We ran v2-sregTM on Cs2ZrO3 in Cmcm and found that its calculated largest spacing between adjacent energy levels near the Fermi level is 3.987 eV and its calculated occupied-unoccupied gap is 3.987 eV.

When Ba3Ca3As2P4 in P-62m is calculated with HSE, the calculated largest spacing between adjacent energy levels near the Fermi level is 0.748 eV and the calculated occupied-unoccupied gap is 0.748 eV.

When InAl3P3As in Cm is calculated with GGA-PBEsol, the calculated largest spacing between adjacent energy levels near the Fermi level is 1.394 eV and the calculated occupied-unoccupied gap is 1.394 eV.

When Ga5Al3P5As3 in Pm is calculated with HSE, the calculated largest spacing between adjacent energy levels near the Fermi level is 1.164 eV and the calculated occupied-unoccupied gap is 1.164 eV.

When a neutral vacant N site (site 6 of 7) in Al8N7P in Cm (32-atom host supercell) is calculated with HSE (remark: doubtful), the calculated largest spacing between adjacent energy levels near the Fermi level is 0.250 eV.

When Pb4SeTe3 in Pm is calculated with r²SCAN0, the calculated largest spacing between adjacent energy levels near the Fermi level is 1.185 eV and the calculated occupied-unoccupied gap is 1.185 eV.

In experiments on undoped ZnSe (wurtzite, P63mc), the band gap is 2.8 eV. We ran r²SCAN+D3(BJ)-ATM on Ta substituting for Zn in wurtzite ZnSe in P63mc (1 in 24) (remark: doubtful: the moment doesn't fit the electron count, so bands are partly filled on this k-mesh) and found that its calculated largest spacing between adjacent energy levels near the Fermi level is 1.369 eV and its calculated occupied-unoccupied gap is 0.000 eV.

When Ag substituting for Hg (site 1 of 2) in CuHg2BS4 in I-4 (1 in 8) is calculated with r²SCAN+D3(BJ)-ATM, the calculated largest spacing between adjacent energy levels near the Fermi level is 0.592 eV and the calculated occupied-unoccupied gap is 0.000 eV.

We ran HSE on Ba2SeH2 in P-3m1 and found that its calculated largest spacing between adjacent energy levels near the Fermi level is 2.905 eV and its calculated occupied-unoccupied gap is 2.905 eV.

We ran HSE on Cl replacing S in Mg2AgGaS4 (magnesium silver gallium sulfide) in I-42m (1 of 16 replaced) and found that its calculated largest spacing between adjacent energy levels near the Fermi level is 1.834 eV, its calculated occupied-unoccupied gap is 0.854 eV, its total magnetic moment per cell is 0.999 μB and its maximum local spin moment is 0.328 μB.

When a neutral vacant Se site (site 1 of 3) in Ga8TeSe3S4 in Pm (32-atom host supercell) is calculated with HSE06+D3(BJ), the calculated largest spacing between adjacent energy levels near the Fermi level is 0.805 eV and the calculated occupied-unoccupied gap is 0.805 eV.

As measured, Na2GeSe3 (P21/c) has a band gap of 2.6 eV (absorption edge in optical transmission). We ran r²SCAN on Na2GeSe3 in P2_1/c and found that its calculated largest spacing between adjacent energy levels near the Fermi level is 2.177 eV and its calculated occupied-unoccupied gap is 2.177 eV.